formula & symmetry & system & method & remark & result & experiment \\
\hline
trigonal GeBi₄Te₇ & P-3m1, No. 164 & - & AK13 & - & computed largest spacing between adjacent energy levels near the Fermi level 0.930 eV; computed HOMO-LUMO gap 0.930 eV & band gap 0.17 eV (layered, alternating Bi2Te3 quintuple and GeBi2Te4 septuple layers, PbBi4Te7 type, single crystal, 23 K, ARPES) \\
(11-20)-oriented hexagonal CuNiMo surface & P-6m2, No. 187 & slab thickness = 8.2 Å & EAM (force field) & - & surface energy σ 1.63 J m-2 & - \\
trigonal ULi₂Br₆ & P-31c, No. 163 & - & rVV10 & not the ground state & lattice parameter along the a axis 6.867 Å; cell parameter along the c axis 12.57 Å; volumetric mass density 4.729 g/cm³; average nearest-neighbour interatomic distance 2.771 Å; average spacing between neighboring layers 6.288 Å & - \\
TiTaMo3 & Fmm2 & - & HSE & - & DOS near EF (about ±0.2 eV) 0.733 states/eV per atom & - \\
(001)-oriented monoclinic NbAl₂KO₆ surface & C2/c, No. 15 & slab thickness = 11.3 Å & TASK & - & ionization potential (IP) 5.79 eV & - \\
Mg4YPt5 & P4/mmm & neutral Pt-on-Mg antisite (10-fold site), 40-atom cell, from the pure elements & GGA-PBEsol & - & E_form 1.21 eV & - \\
Hf6Sn2Ge & P-62m & (10-10) surface, 19.6 Å film & GGA-PBEsol & - & WF 4.06 eV & - \\
Ca3Ag2Zn7 & R-3m & - & GGA-PBEsol & - & DOS near EF (about ±0.4 eV) 0.467 states/eV per atom & - \\